Calculated properties

sobolevskite (PdBi) (space group P63/mmc), on the lattice of PdTe
functional: r²SCAN
DOS within ~0.2 eV of E<sub>F</sub>: 0.398 states/eV per atom
average Fermi velocity: 9.515 10⁵ m/s

CuIn<sub>2</sub>Te<sub>4</sub> (space group I-4, No. 82), (100) in-plane biaxial strain of -1%
functional: SCAN
DOS within ~0.2 eV of E<sub>F</sub>: 0.496 states/eV per atom

Cl<sub>2</sub>CuO<sub>2</sub>Pb<sub>2</sub> (space group I4/mmm, No. 139)
functional: GGA-PBE
DOS within ~0.2 eV of E<sub>F</sub>: 0.146 states/eV per atom

MoSnTe<sub>4</sub> (space group P-6m2, No. 187)
functional: LDA
DOS within ~0.2 eV of E<sub>F</sub>: 0.380 states/eV per atom

hexagonal close-packed Ir
functional: LDA
DOS within ~0.2 eV of E<sub>F</sub>: 1.122 states/eV per atom
average Fermi velocity: 5.633 10⁵ m/s

B2 FeSi
functional: LDA
remark: doubtful
DOS within ~0.2 eV of E<sub>F</sub>: 0.223 states/eV per atom

CoNi2Ge6 (space group I4/mmm), -0.5% biaxial strain in the (001) plane
functional: GGA-PBEsol
DOS within ~0.2 eV of E<sub>F</sub>: 0.384 states/eV per atom
total energy per atom referenced to zero strain: 0.374 meV per atom
mean in-plane stress (negative in compression): -0.801 GPa

fcc Pt
functional: LDA
DOS within ~0.2 eV of E<sub>F</sub>: 1.750 states/eV per atom
average Fermi velocity: 4.435 10⁵ m/s
G<sub>VRH</sub>: 66.82 GPa
E<sub>VRH</sub>: 186.7 GPa
C11: 371.2 GPa
C12: 268.8 GPa
experiment: shear modulus = 63.7 GPa (fcc), Young's modulus = 168 GPa (293 K), C11 = 346.7 GPa (cubic, single crystal), C12 = 250.7 GPa (single crystal, 300 K)

Hf<sub>2</sub>Se<sub>6</sub>Sn (space group Immm, No. 71), 2 GPa
functional: GGA-PBE
DOS within ~0.2 eV of E<sub>F</sub>: 0.414 states/eV per atom

NTi (space group Fm-3m, No. 225), constrained to the HfN lattice
functional: GGA-PBE
DOS within ~0.2 eV of E<sub>F</sub>: 0.578 states/eV per atom
average Fermi velocity: 5.522 10⁵ m/s

C<sub>6</sub>GeSi<sub>3</sub> (space group Cm, No. 8), (001) in-plane biaxial strain of -1%
functional: GGA-PBE
DOS within ~0.2 eV of E<sub>F</sub>: 0.168 states/eV per atom
total energy per atom referenced to zero strain: 2.599 meV per atom
mean in-plane stress (negative in compression): -3.946 GPa

IrSeTe (space group Pmn21)
functional: GGA-PBE
DOS within ~0.2 eV of E<sub>F</sub>: 0.821 states/eV per atom

IrPdSi2 (space group Pmc21)
functional: GGA-PBE
DOS within ~0.2 eV of E<sub>F</sub>: 0.204 states/eV per atom

CN<sub>2</sub>Zr<sub>3</sub> (space group Immm, No. 71), +2.4% shear, axes [001] and [010]
functional: r²SCAN
DOS within ~0.2 eV of E<sub>F</sub>: 0.275 states/eV per atom
total energy per atom referenced to zero strain: 3.518 meV per atom
shearing stress (τ): 3.787 GPa

B2 CuPd (space group Pm-3m, No. 221)
functional: r²SCAN
remark: doubtful
DOS within ~0.2 eV of E<sub>F</sub>: 0.572 states/eV per atom

gamma''-NbNi<sub>3</sub>
functional: PW91
DOS within ~0.2 eV of E<sub>F</sub>: 0.436 states/eV per atom
average Fermi velocity: 3.907 10⁵ m/s

CdMnO<sub>2</sub> (space group R-3m, No. 166), biaxially strained by +2.4% in the (0001) plane, cell otherwise fixed
functional: GGA-PBEsol
remark: doubtful
DOS within ~0.2 eV of E<sub>F</sub>: 0.156 states/eV per atom
spin polarisation of the electronic states near the Fermi level: 85.04 %

Zintl phase NaTl, (110) in-plane biaxial strain of +3%
functional: PBE+D4
DOS within ~0.2 eV of E<sub>F</sub>: 0.424 states/eV per atom
average Fermi velocity: 6.555 10⁵ m/s
total energy per atom referenced to zero strain: 5.635 meV per atom
mean in-plane stress (negative in compression): 0.979 GPa

γ′-AlNi<sub>3</sub> (space group Pm-3m, No. 221), constrained to the MnNi<sub>3</sub> lattice
functional: r²SCAN+rVV10
DOS within ~0.2 eV of E<sub>F</sub>: 0.568 states/eV per atom
spin polarisation of the electronic states near the Fermi level: -62.21 %
largest single-site spin moment (m<sub>max</sub>): 0.325 Bohr magnetons
experiment: unstrained AlNi3 (cubic Cu3Au type (L1_2), Pm-3m): ordered moment = 0.075 μB (for Ni, magnetisation)

AuIn2 (space group R3m)
functional: GGA-PBE
DOS within ~0.2 eV of E<sub>F</sub>: 0.441 states/eV per atom
average Fermi velocity: 10.61 10⁵ m/s

Al<sub>2</sub>LaO<sub>6</sub>Ti (space group P-3m1, No. 164)
functional: GGA-PBE
DOS within ~0.2 eV of E<sub>F</sub>: 0.366 states/eV per atom
spin polarisation of the electronic states near the Fermi level: 99.86 %
largest single-site spin moment (m<sub>max</sub>): 0.891 Bohr magnetons

AlNi<sub>2</sub>Se<sub>2</sub> (space group I4/mmm, No. 139)
functional: LDA
remark: doubtful: it relaxed to a cell whose proportions differ from the given one's by over 8%
DOS within ~0.2 eV of E<sub>F</sub>: 1.053 states/eV per atom

MoNiPt (space group Imm2, No. 44)
functional: GGA-PBE
DOS within ~0.2 eV of E<sub>F</sub>: 0.671 states/eV per atom
average Fermi velocity: 4.241 10⁵ m/s

VSi2 (space group Fddd)
functional: GGA-PBE
DOS within ~0.2 eV of E<sub>F</sub>: 0.494 states/eV per atom

AuCuSi<sub>4</sub>Ti<sub>2</sub> (space group P-4m2, No. 115), 5 GPa
functional: optB86b-vdW
DOS within ~0.2 eV of E<sub>F</sub>: 0.448 states/eV per atom

Ba<sub>2</sub>MoO<sub>6</sub>Ti (space group P4/mmm, No. 123)
functional: GGA-PBE
DOS within ~0.2 eV of E<sub>F</sub>: 0.272 states/eV per atom

Co<sub>2</sub>FePd (space group P4/mmm, No. 123)
functional: GGA-PBEsol
DOS within ~0.2 eV of E<sub>F</sub>: 0.900 states/eV per atom
spin polarisation of the electronic states near the Fermi level: -68.64 %
largest single-site spin moment (m<sub>max</sub>): 2.764 Bohr magnetons

CInTi<sub>2</sub> MAX phase, 6 GPa
functional: GGA-PBEsol
DOS within ~0.2 eV of E<sub>F</sub>: 0.299 states/eV per atom

AlVTe4, sheet, -0.8% biaxial strain in its plane
functional: GGA-PBEsol
DOS within ~0.2 eV of E<sub>F</sub>: 0.569 states/eV per atom
spin polarisation of the electronic states near the Fermi level: 50.02 %
largest single-site spin moment (m<sub>max</sub>): 0.961 Bohr magnetons
total energy per atom referenced to zero strain: 1.428 meV per atom
mean in-plane 2D stress (positive = tensile): -0.624 N/m

InGaN2 (space group P4/mmm)
functional: GGA-PBE
remark: doubtful
DOS within ~0.2 eV of E<sub>F</sub>: 0.100 states/eV per atom

NaAuB2Te4 (space group I422), on the lattice of NaAgB2Te4
functional: GGA-PBE
DOS within ~0.2 eV of E<sub>F</sub>: 0.240 states/eV per atom

AsClTa (space group R3m, No. 160), 1 GPa
functional: PBE+D3(BJ)
DOS within ~0.2 eV of E<sub>F</sub>: 0.462 states/eV per atom